PBE run on SnCSi2O8 (C2), -2.25% biaxial strain in the (001) plane, other dimensions held (remark: doubtful) finished: directional harmonic mean hole mass ⟨1/mh*⟩⁻¹ = 3.479 m_0
PBEsol run on GeSiCSn (R3m) finished: length of lattice vector a = 3.314 angstrom, unit cell dimension c = 44.85 angstrom, density ρ = 5.404 g/cm^3, average nearest-neighbour interatomic distance = 2.208 angstrom
r2SCAN run on Na3Sb (Pmm2), at 1 GPa (remark: doubtful) finished: DOS within ~0.2 eV of EF = 0.201 states/eV per atom, avg. Fermi velocity vF = 7.321 10⁵ m/s
LDA run on MoWO6 (P4mm) (remark: doubtful: the gap is so narrow that the bands may be crossed or inverted) finished: theoretical energy gap = 0.14 eV
PBEsol run on MnO2 (Fm-3m) finished: formation energy per atom = -1.40 eV/atom [lab value: MnO2 (pyrolusite, P42/mnm): formation enthalpy = -1.8 eV/atom (298 K)]
PBEsol run on SnTiBiNaO6 (R3), -3% uniaxial strain along [11-20], other dimensions held finished: E_strain = 9.803 meV per atom, uniaxial normal stress (compression negative) = -8.223 GPa
PBEsol run on Al2InYO6 (P-3m1), on the lattice of ScInAl2O6 finished: electron band mass = 0.43 m_0
PET-MAD-S 1.6 (machine-learned potential) run on tetragonal PbTiO3 (P4mm), -1% biaxial strain in the (001) plane finished: mean atomic volume = 13.2 Å3/atom [lab value: unstrained PbTiO3 (P4mm): volume = 12.62 Å³/atom (298 K, diffraction)]
MACE-MPA-0 (machine-learned potential) run on Pt2Co4RhPd (P2/m) finished: formation energy per atom = 0.02 eV/atom
PBEsol run on GeSi2O6 (C2), -3% biaxial strain in the (001) plane finished: E_strain = 6.198 meV per atom, average in-plane stress (tensile positive) = -2.533 GPa
PBEsol run on thortveitite (Sc2Si2O7) finished: mean atomic volume = 11.5 Å3/atom [lab value: volume = 11.47 Å³/atom (diffraction)]
PBE run on MnHgS2 (P3m1), on the lattice of HgZnS2 (remark: without LO-TO splitting) finished: maximum zone-center phonon frequency (no LO-TO splitting) = 300 cm⁻¹